Zn4S3Te in P3m1 was studied in DFT (PBEsol), where its a-axis length equals 3.913 Å, its lattice constant c equals 12.84 Å, its density ρ equals 4.733 g/cc and its average nearest-neighbor distance ⟨d_NN⟩ equals 2.353 Å. Within rev-vdW-DF2, PbMgS2 in R3m is found to have an a-axis length of 4.088 Å, a lattice constant c of 23.34 Å, a density ρ of 4.360 g/cc and an average nearest-neighbor distance ⟨d_NN⟩ of 2.549 Å. RbMn2F6 in Imma was studied in PBE+U, where its a-axis length equals 7.499 Å, its length of lattice vector b equals 7.848 Å and its lattice constant c equals 10.44 Å. Fe7Ni in P-6m2 (-2% uniaxial strain parallel to [0001]) was studied in DFT (PBEsol), where its a-axis length equals 2.440 Å, its lattice constant c equals 15.22 Å, its density ρ equals 9.511 g/cc, its average nearest-neighbor distance ⟨d_NN⟩ equals 2.354 Å, its shortest bond length from Fe to its first coordination sphere equals 2.336 Å and its longest Fe–neighbour distance in the first coordination sphere equals 2.440 Å. Be12V in I4/mmm (+0.5% (001) biaxial strain) was studied in DFT (PBEsol), where its a-axis length equals 7.255 Å, its lattice constant c equals 4.141 Å, its density ρ equals 2.424 g/cc, its average nearest-neighbor distance ⟨d_NN⟩ equals 2.155 Å, its shortest bond length from V to its first coordination sphere equals 2.531 Å and its longest V–neighbour distance in the first coordination sphere equals 2.766 Å. Measurements on unstrained Be12V (I4/mmm) find a = 7.266 Å. Measurements on unstrained Be12V (I4/mmm) find a density of 2.35 g/cm³. MnFePt6 in P4/mmm was studied in DFT (PBEsol), where its a-axis length equals 3.864 Å, its lattice constant c equals 7.735 Å, its density ρ equals 18.42 g/cc, its average nearest-neighbor distance ⟨d_NN⟩ equals 2.722 Å, its shortest bond length from Pt to its first coordination sphere equals 2.719 Å and its longest Pt–neighbour distance in the first coordination sphere equals 2.749 Å. Within PBE+D3(BJ), HfSnSe4 in P-3m1 (at 1.5 gigapascals) is found to have an a-axis length of 3.744 Å, a lattice constant c of 11.86 Å, a density ρ of 7.072 g/cc, an average nearest-neighbor distance ⟨d_NN⟩ of 2.683 Å, a shortest bond length from Hf to its first coordination sphere of 2.672 Å and a longest Hf–neighbour distance in the first coordination sphere of 2.672 Å. Hf3ZrO8 in Pmm2 was studied in DFT-LDA, where its a-axis length equals 3.536 Å, its length of lattice vector b equals 7.071 Å, its lattice constant c equals 5.085 Å, its density ρ equals 9.855 g/cc, its average nearest-neighbor distance ⟨d_NN⟩ equals 2.055 Å and its shortest bond length from Zr to its first coordination sphere equals 2.068 Å. W5Ge4Si6 in Cm (+1% (001) biaxial strain) was studied in DFT (PBEsol), where its a-axis length equals 12.70 Å, its length of lattice vector b equals 3.278 Å, its lattice constant c equals 10.23 Å, its density ρ equals 10.75 g/cc, its average nearest-neighbor distance ⟨d_NN⟩ equals 2.614 Å and its shortest bond length from Ge to its first coordination sphere equals 2.610 Å. Within r2SCAN meta-GGA, In5GaN6 in P3m1 is found to have an a-axis length of 3.491 Å, a lattice constant c of 16.99 Å, a density ρ of 6.741 g/cc, an average nearest-neighbor distance ⟨d_NN⟩ of 2.105 Å, a shortest bond length from In to its first coordination sphere of 2.139 Å and a longest In–neighbour distance in the first coordination sphere of 2.187 Å. Fe3Co2Ni in P4/mmm was studied in DFT (PBEsol), where its a-axis length equals 2.839 Å, its lattice constant c equals 8.182 Å, its density ρ equals 8.666 g/cc and its average nearest-neighbor distance ⟨d_NN⟩ equals 2.421 Å. MgSe2O5 in C2/c (-2.4% uniaxial strain along [001]) was studied in DFT (PBEsol), where its a-axis length equals 7.932 Å, its length of lattice vector b equals 10.69 Å, its lattice constant c equals 5.440 Å, its density ρ equals 4.174 g/cc, its average nearest-neighbor distance ⟨d_NN⟩ equals 1.758 Å and its shortest bond length from Mg to its first coordination sphere equals 2.070 Å. Within PBE+D3(BJ), Ga2SSe2 in P3m1 (at 3 GPa) is found to have an a-axis length of 3.617 Å, a lattice constant c of 8.636 Å, a density ρ of 5.590 g/cc and an average nearest-neighbor distance ⟨d_NN⟩ of 2.478 Å. InGa2AlS6 in R3 was studied in DFT-LDA, where its a-axis length equals 6.166 Å, its lattice constant c equals 16.63 Å, its density ρ equals 4.308 g/cc and its average nearest-neighbor distance ⟨d_NN⟩ equals 2.382 Å. NiCo2Al6 in P4/mmm (at 4 gigapascals) was studied in DFT (PBE), where its a-axis length equals 4.083 Å, its lattice constant c equals 7.880 Å, its density ρ equals 4.277 g/cc, its average nearest-neighbor distance ⟨d_NN⟩ equals 2.420 Å and its average distance from the Ni site to its 10 nearest neighbors equals 2.474 Å. Hg in P6/mmm was studied in DFT (PBE) (remark: doubtful), where its a-axis length equals 5.618 Å, its lattice constant c equals 3.312 Å and its average nearest-neighbor distance ⟨d_NN⟩ equals 3.267 Å. ScGa3O6 in Cm (+3% (001) biaxial strain) was studied in DFT (PBEsol), where its a-axis length equals 12.92 Å, its length of lattice vector b equals 3.203 Å, its lattice constant c equals 5.797 Å, its density ρ equals 4.993 g/cc, its average nearest-neighbor distance ⟨d_NN⟩ equals 1.892 Å and its shortest bond length from O to its first coordination sphere equals 1.836 Å. Within DFT (PBE), Zr2As3Se in P4mm is found to have an a-axis length of 3.814 Å, a lattice constant c of 8.131 Å, a density ρ of 6.827 g/cc and an average nearest-neighbor distance ⟨d_NN⟩ of 2.799 Å. Within PBE+D3(BJ), HgPSe3 in C2/m is found to have an a-axis length of 6.606 Å, a length of lattice vector b of 11.35 Å, a lattice constant c of 7.051 Å, a density ρ of 6.206 g/cc, an average nearest-neighbor distance ⟨d_NN⟩ of 2.323 Å and a conventional-cell β of 108.5 degrees. In the lab, HgPSe3 (monoclinic, C2/c) shows a density of 6.2 g/cm³ (calculated from X-ray cell). Within rev-vdW-DF2, Sn3Ge2C9 in R3m (at 0.5 GPa) is found to have an a-axis length of 3.006 Å, a lattice constant c of 64.06 Å, a density ρ of 6.059 g/cc, an average nearest-neighbor distance ⟨d_NN⟩ of 1.817 Å, a shortest bond length from Ge to its first coordination sphere of 1.893 Å and a longest Ge–neighbour distance in the first coordination sphere of 1.988 Å. Mo3ReS8 in P-6m2 (at 1.5 GPa) was studied in r²SCAN+D3(BJ), where its a-axis length equals 3.163 Å, its lattice constant c equals 23.98 Å, its density ρ equals 5.840 g/cc, its average nearest-neighbor distance ⟨d_NN⟩ equals 2.393 Å, its shortest bond length from Re to its first coordination sphere equals 2.382 Å and its longest Re–neighbour distance in the first coordination sphere equals 2.382 Å. Within DFT (PBEsol), In3Ga2N5 in Cm is found to have an a-axis length of 11.27 Å, a length of lattice vector b of 3.373 Å, a lattice constant c of 8.301 Å, a density ρ of 6.704 g/cc, an average nearest-neighbor distance ⟨d_NN⟩ of 2.007 Å and a conventional-cell β of 119.6 degrees. Within DFT (PBE), K2Na3Ag3Se4 in Cm (+2% (001) biaxial strain) is found to have an a-axis length of 17.98 Å, a length of lattice vector b of 4.732 Å, a lattice constant c of 9.706 Å, a density ρ of 3.667 g/cc, an average nearest-neighbor distance ⟨d_NN⟩ of 2.788 Å and a shortest bond length from Se to its first coordination sphere of 2.480 Å. Within DFT-LDA, ScYAl2O6 in I-42m (at 5 gigapascals) is found to have an a-axis length of 5.048 Å, a lattice constant c of 7.227 Å, a density ρ of 5.118 g/cc, an average nearest-neighbor distance ⟨d_NN⟩ of 1.909 Å and an average distance from the Y site to its 8 nearest neighbors of 2.410 Å.